First-principles data

According to DFT (PBEsol), a neutral sulfur vacancy defect (VS) in a sheet of SnS2 (36-atom cell) has an E_vac − E_CBM of 5.15 eV.
At the DFT (PBE) level, a neutral N-on-C antisite (site 2 of 2) in Ti4C3N [R-3m] (32-atom cell) shows a mean radial displacement of the defect's first coordination shell (positive outward) of 0.001 angstrom and a maximum host-atom displacement Δr_max of 0.014 angstrom.
As measured, KHg2 (Imma) has a volume of 30.55 Å³/atom (diffraction). According to SevenNet-0 (machine-learned potential), KHg2 [Imma] has a mean atomic volume of 34.4 A^3/atom.
According to r2SCAN meta-GGA, a neutral gallium-on-selenium antisite defect (GaSe) in a sheet of GaSe (36-atom cell) has a cell spin magnetic moment of 1 μB and a maximum local spin moment of 0.171 μB.
According to DFT (PBEsol), a neutral gallium vacancy defect (VGa) in chalcopyrite AgGaS2 [I-42d] (32-atom cell, from the pure elements) has a defect formation energy of 4.19 eV.
According to DFT (PBEsol), Nb2WMo2(0001) [R-3m] (13.8 Å film) has an average distance from each atom to its closest neighbor of 2.661 angstrom, a slab thickness d between the centres of the outermost atoms of 12.32 angstrom and a minimum nearest-neighbour distance of 2.478 angstrom.
According to PBE+D3(BJ), a 2D sheet of HfVS4 [P2/m] (2 layers) has an average distance from each atom to its closest neighbor of 2.414 angstrom, a vertical distance between the top and bottom atoms of 8.610 angstrom and an avg. interlayer spacing of 5.619 angstrom.
At the PBE+D3(BJ) level, HfSnCl8 [P2] shows a bulk modulus K of 11 GPa.
According to r2SCAN meta-GGA, a neutral sulfur vacancy defect (VS) in MgPb2SSe2 [P-3m1] (24-atom cell, from the pure elements) has a defect formation energy of 2.44 eV.
Experiment gives LuAu2In (Fm-3m) a = 6.822 Å (Heusler type, 298 K, cubic cell doubled relative to CsCl cell). According to r2SCAN meta-GGA, LuAu2In [Fm-3m] has a lattice parameter a of 6.862 angstrom.
At the PET-MAD-S 1.6 (machine-learned potential) level, antimony replacing tellurium (SbTe) in In2CTe [R3m] (1 in 7) shows a ΔE_sub of 1.07 eV.
According to r2SCAN meta-GGA, phosphorus replacing carbon (PC) in TaWCN [Pmm2] (1 in 8) (remark: doubtful: it includes the strain energy of another functional's geometry) has a ΔE_sub of 1.30 eV.
At the r2SCAN meta-GGA level, Al4GeO8(001) [C2/m] (15.2 Å film) shows an ionisation energy of 6.92 eV.
Experiment gives the (110) surface of ZnTe (F-43m) an ionisation energy of 5.76 eV ((110) face). According to DFT (PBE), ZnTe(110) (6.6 Å film) has an ionisation energy of 5.25 eV.
At the r²SCAN+D3(BJ) level, a 2D sheet of ordered Hf0.8Zr0.2Se2 [C2/m] (1 layer) shows a theoretical VBM–CBM gap of 0.91 eV.
In experiments on Na2SO4 (Fddd), the volume is 12.67 Å³/atom (diffraction). At the DFT (PBE) level, thenardite (Na2SO4) [Fddd] shows a mean atomic volume of 13.1 A^3/atom.